{"compound": "ordered AlP0.25As0.25Sb0.5", "space_group": "I-42m", "method": "MACE-MPA-0 (machine-learned potential)", "B_0 [GPa]": 65}
{"compound": "S", "space_group": "Cmcm", "method": "PET-OMat-S+D3(BJ) (machine-learned potential)", "V/N [Å3/atom]": 22.6, "measured": "S (Fddd): volume = 26.15 Å³/atom (293 K, diffraction)"}
{"compound": "Ruddlesden-Popper K3Zn2F7", "system": "+0.8% biaxial strain parallel to (100)", "method": "GGA-PBEsol", "E(ε) − E(0) [meV per atom]": 0.640, "average in-plane stress (tensile positive) [GPa]": 0.871}
{"compound": "TaPd2", "space_group": "Immm", "system": "-1.5% biaxial strain parallel to (100)", "method": "SevenNet-l3i5 (machine-learned potential)", "remark": "without LO-TO splitting", "ω_max(Γ) [cm^-1]": 211}
{"compound": "SrCa2PbSe4", "space_group": "P2/m", "method": "GGA-PBEsol", "formation enthalpy [eV atom⁻¹]": -1.66}
{"compound": "ordered W2Al0.25Ga0.75", "space_group": "Immm", "method": "GGA-PBEsol", "V/N [Å3/atom]": 15.3}
{"compound": "Rb3LuCl6", "space_group": "R-3", "method": "HSE", "crystal density [g/cm3]": 3.004, "mean nearest-neighbor separation [Å]": 2.810, "lattice parameter a [Å]": 8.095, "c lattice constant [Å]": 18.82, "average distance from the Lu site to its 6 nearest neighbors [Å]": 2.602}
{"compound": "LuOF", "space_group": "P21/c", "method": "r2SCAN+D4", "V/N [Å3/atom]": 13.2}
{"compound": "rhombohedral Se", "space_group": "R-3", "method": "r2SCAN+D3(BJ)", "remark": "without LO-TO splitting", "ω_max(Γ) [cm^-1]": 246, "measured": "Se (trigonal, P3121): highest zone-centre phonon = 29.5 meV, or 238 cm⁻¹ (A1 mode, Raman)"}
{"compound": "AuSbSe2", "space_group": "R-3m", "method": "M05", "calculated bandgap [eV]": 1.65}
{"compound": "TiNb2", "space_group": "Fd-3m", "system": "lattice parameters set to TiW2 values", "method": "HISS", "D(E) averaged from about 0.2 eV below to about 0.2 eV above E_F [states/eV per atom]": 1.398}
{"compound": "T′-phase La2CuO4", "system": "+1% biaxial strain parallel to (110)", "method": "r²SCAN", "out-of-plane strain ε_⊥ for the (110) orientation [%]": -0.501}